First-principles data

## InAu2Mg3 in P4/mmm, tetragonal
SG4 results
cell volume per atom: 19 Å3/atom

## Ga3ZnY in I4mm, tetragonal
rVV10 results
cell volume per atom: 19 Å3/atom

## PdMgO3 in P6_322, hexagonal
r²SCAN+D3(BJ) results
cell volume per atom: 11 Å3/atom

## chalcostibite CuSbS2 in Pnma
DFT (PBEsol) results
cell volume per atom: 20 Å3/atom
experiment: volume 20.69 Å³/atom (diffraction)

## Ti2PtNiAl2 in P-6m2
SevenNet-l3i5 (machine-learned potential) results
cell volume per atom: 15 Å3/atom

## Al3CuPt4 in P4/mmm, tetragonal
DFT (PBEsol) results
cell volume per atom: 14 Å3/atom

## CuNiCoTa in Pmmm, orthorhombic
r²SCAN+rVV10 results
cell volume per atom: 12 Å3/atom

## Sn2AuPd2 in P3m1, trigonal, pressure: 3 GPa
DFT (PBEsol) results
cell volume per atom: 19 Å3/atom

## 1T-molybdenum ditelluride
r²SCAN+rVV10 results
cell volume per atom: 26 Å3/atom
experiment: MoTe2 (P63/mmc): volume 24.96 Å³/atom (diffraction)

## Mo3Ta2C2N3 in P3m1, trigonal
SevenNet-l3i5 (machine-learned potential) results
cell volume per atom: 11 Å3/atom

## dipotassium ditelluride in Pbam, orthorhombic, (001) in-plane biaxial strain of -2.4%
DFT-LDA results
cell volume per atom: 31 Å3/atom
experiment: unstrained KTe (P63/mmc): volume 42.70 Å³/atom (diffraction)

## ScTa3Zr2 in P-62m
DFT (PBEsol) results
cell volume per atom: 20 Å3/atom